PBE+D3(BJ) gives MoSeTe (space group R3m) (-1.2% biaxial strain in the (0001) plane) an E_strain of 3.900 meV per atom and a ⟨σ∥⟩ (tension positive) of -2.295 GPa. GGA-PBE gives MgCd (space group P3m1) (+4.5% biaxial strain in the (0001) plane, other dimensions held) a ⟨dNN⟩ of 3.123 Å, a smallest first-neighbour distance of magnesium of 3.118 Å and a distance from magnesium to the furthest atom in its first coordination sphere of 3.370 Å. HSE predicts that ZnHgSSe (space group Pmm2) (-1.5% biaxial strain in the (001) plane) has a theoretical band-gap energy of 1.05 eV. WC predicts that Na (space group I4/mmm) has a DOS near EF (about ±0.2 eV) of 0.458 states/eV per atom, a mean carrier speed at the Fermi energy of 10.68 10⁵ m/s, a Hill shear modulus of 4.15 GPa, a polycrystalline Young's modulus (Hill) of 10.85 GPa, a C11 of 11.74 GPa and a C12 of 8.85 GPa. As measured, Na (bcc, Im-3m) has a shear modulus of 2.53 GPa (298 K) and a Young's modulus of 6.79 GPa. PET-OMat-S (machine-learned potential) gives orthorhombic MgSiN2 (-0.8% biaxial strain in the (001) plane) an atomic volume of 10.7 Å³ per atom. rev-vdW-DF2 predicts that graphite (C) (space group P63/mmc) has an atomic volume of 8.7 Å³ per atom. When it is measured, the volume is 8.82 Å³/atom (diffraction). r²SCAN+D3(BJ) gives CsBr (space group F-43m) an atomic volume of 66.7 Å³ per atom. rev-vdW-DF2 predicts that LiBiNF (space group P3m1) has a theoretical lowest direct bandgap of 1.647 eV.